DFT results

At the r²SCAN level, In₂Ga₂P₃As [Cmm2, orthorhombic] shows a formation energy of -0.4 eV per atom. According to HSE06+D3, HfSe₂ [R3̄m, rhombohedral] (remark: doubtful: two programs disagree under rev-vdW-DF2) has a calculated band gap of 1.1 eV. When HfSe2 (phase not stated) is measured, the band gap is 1.13 eV (single crystal, 298 K, indirect, E perpendicular to c, optical transmission). At the r2SCAN+D3(BJ) level, GeSnS₃Se [Pm, monoclinic] shows a lowest optical phonon at the zone centre (negative if imaginary) of 86.49 cm⁻¹. At the PET-OMAD-S (machine-learned potential) level, ScRhCuMg [F4̄3m, cubic] (remark: without LO-TO splitting) shows a highest zone-center phonon frequency of 292 cm⁻¹. According to r²SCAN, BaGa₂O₄ [I4₁/a, tetragonal] has a mean electron effective mass of 0.33 electron masses. At the PBEsol level, CuNiCo₄ [F4̄3m, cubic] shows a bulk modulus of 199 GPa. According to HSE06, 3R-MoTe₂ has a calculated smallest direct gap of 1.489 eV. When MoTe2 (P63/mmc) is measured, the smallest direct gap is 1.06 eV (roughly, as the A exciton's energy, at an unstated temperature, by spectroscopic ellipsometry, on exfoliated multilayer flakes). According to HSE06, AuBiIn [F4̄3m, cubic] has a density of states within about 0.2 eV of the Fermi level of 0.537 states/eV per atom and a mean Fermi velocity of 8.769 10⁵ m/s. According to rVV10, Ge [Cmcm] has a density of states within about 0.2 eV of the Fermi level of 0.476 states/eV per atom and a mean Fermi velocity of 12.93 10⁵ m/s. At the PBEsol on HSE06 bands + SOC level, Te2Se [R3m] (-3% biaxial strain in the (0001) plane) shows an electron mobility at 300 K (mean over directions) of 490.4 cm²/(V s), an electron mobility at 300 K (in the strained plane, on average) of 566.2 cm²/(V s), an electron mobility at 300 K (normal to the strained plane) of 338.8 cm²/(V s), a hole mobility at 300 K (mean over directions) of 45.69 cm²/(V s), a hole mobility at 300 K (in the strained plane, on average) of 47.94 cm²/(V s) and a hole mobility at 300 K (normal to the strained plane) of 41.20 cm²/(V s). At the optB86b-vdW level, Co₄HfNbSi₄ [Cmmm, orthorhombic] (+0.8% uniaxial strain along [100]) shows a density of states within about 0.2 eV of the Fermi level of 0.499 states/eV per atom. According to HSE06, TiAgAl₂ [P6̄m2, hexagonal] (remark: doubtful: it includes the strain energy of another functional's geometry) has a formation energy of -0.2 eV per atom. At the r²SCAN level, HfZrAg₂Cu₂Al₂ [P4̄m2, tetragonal] (on the lattice of HfZrPd2Cu2Al2) shows a mean distance to the nearest neighbour of 2.721 Å and a mean distance from the Ag site to its 8 nearest neighbours of 2.730 Å. According to r²SCAN, YbNi₂Si₂ [I4/mmm, tetragonal] (+1.5% biaxial strain in the (100) plane, other dimensions held) (remark: without LO-TO splitting) has a highest zone-center phonon frequency of 354 cm⁻¹. According to MACE-MPA-0 (machine-learned potential), CGe₄Si [P3m1, trigonal] has a shear modulus (Hill average) of 29.83 GPa, a Young's modulus (Hill average) of 79.72 GPa, an elastic constant C11 of 117.4 GPa, an elastic constant C12 of 60.86 GPa, an elastic constant C13 of 55.80 GPa and an elastic constant C33 of 154.1 GPa. At the PET-OMAD-S (machine-learned potential) level, In₃As₂P [I4̄m2, tetragonal] shows a bulk modulus of 56 GPa.